At the DFT-PBEsol level, copper aluminum diselenide in P42/m, No. 84 shows a lowest optical phonon at the zone centre (negative if imaginary) of 35.51 cm⁻¹.

According to AM05, Y2PdN2 in I4/mmm (remark: doubtful: it includes the strain energy of another functional's geometry) has a formation energy of -1.40 eV per atom.

According to DFT-r2SCAN, BiGaTe2 in R-3m, No. 166 (remark: doubtful) has a hole mass (harmonic mean over directions) of 0.053 m_e.

According to MS-B86bl, AlCa2Pd3 in R-3m, No. 166 has a formation energy of -0.78 eV per atom.

According to PBEsol+DMFT, YMnFeSi2 in I-4m2 has a largest lasting moment of a d shell in the paramagnet of 2.029 μB and a largest instantaneous moment of a d shell of 2.610 μB.

According to DFT-r2SCAN, gallium niobate in I-4, No. 82 has a bulk modulus of 29 GPa.

According to DFT-r2SCAN, cubic sodium antimonide in Fm-3m, No. 225 has a lattice constant a of 7.441 Å, a density of 3.075 g/cm³, a mean distance to the nearest neighbour of 3.222 Å, a shortest distance from Sb to its first shell of neighbours of 3.222 Å and a longest distance from Sb to its first shell of neighbours of 3.222 Å. As measured, Na3Sb (hexagonal, P63/mmc) has a density of 2.67 g/cm³ (calculated density).

At the DFT-r2SCAN level, Sn2OFBr in Cmme (+3.6% shear strain between [010] and [001]) shows an energy relative to the unstrained cell of -1.357 meV/atom and a shear stress of 0.203 GPa.

At the DFT-HSE06 level, Mg3S4Sr in P4/mmm, No. 123 shows a calculated smallest direct gap of 3.262 eV.

According to PET-OMAD-S+D3(BJ) (machine-learned potential), SrBe2P2 in P-3m1 has a formation energy of -0.73 eV per atom.

At the DFT-r2SCAN level, AuCu2In2 in P3m1, No. 156 (on the lattice of Ni2AuIn2) shows a calculated band gap of 0.00 eV.

At the TM level, Ir3In2Al in P4/mmm (+3.6% biaxial strain in the (001) plane) shows a volume of 15.9 Å³ per atom.

At the DFT-PBEsol level, FrO4Rb2Ta in I-42m, No. 121 (remark: without LO-TO splitting) shows a highest zone-center phonon of 817 cm⁻¹.

At the DFT-r2SCAN level, ordered In0.5Al0.5N in R3m, No. 160 (+1.5% biaxial strain in the (10-10) plane) shows an energy relative to the unstrained cell of 5.785 meV/atom and a mean in-plane stress, positive in tension of 4.827 GPa.

At the DFT-HSE06 level, Cu2CdGeTe4 in I-42m (at 2 GPa) shows a calculated band gap of 0.80 eV.

According to LDA (VWN), inverse perovskite InNTi3 (+4.5% uniaxial strain along [001]) has a calculated band gap of 0.00 eV.

According to MACE-MPA-0 (machine-learned potential), Ti3Al5 in Fmm2 has a bulk modulus of 114 GPa.

At the PET-OMat-S (machine-learned potential) level, Ta2Cr in P4/nmm (remark: without LO-TO splitting) shows a highest zone-center phonon of 288 cm⁻¹.

According to DFT-PBEsol, Al4Ru2ScTi5 in I4mm, No. 107 has a density of states within about 0.4 eV of the Fermi level of 0.906 states/eV per atom, a shear modulus (Hill average) of 45.17 GPa, a Young's modulus (Hill average) of 121.8 GPa, a highest zone-centre vibration of the computed cell of 347.0 cm⁻¹, an energy of mixing from Sc3RuAl2 and Ti3RuAl2 in the P4/mmm structure of 17.55 meV/atom and a Poisson's ratio (Hill average) of 0.349.

At the TM level, fcc Ir in Fm-3m shows a volume of 14.1 Å³ per atom. In experiments on it, the volume is 14.15 Å³/atom (diffraction).

According to mBEEF, HfPd2TiW2 in Imm2, No. 44 (+2.25% uniaxial strain along [010]) has a volume of 16.8 Å³ per atom.

According to HLE17, BiCa2NbO6 in R-3, No. 148 has a hole mass (harmonic mean over directions) of 0.609 m_e.

According to TM, F4LaRb in P4/mmm, No. 123 has a formation energy of -3.80 eV per atom.

According to DFT-PBEsol, Sr2Ga3Al5 in P-4m2 has a bulk modulus of 58 GPa.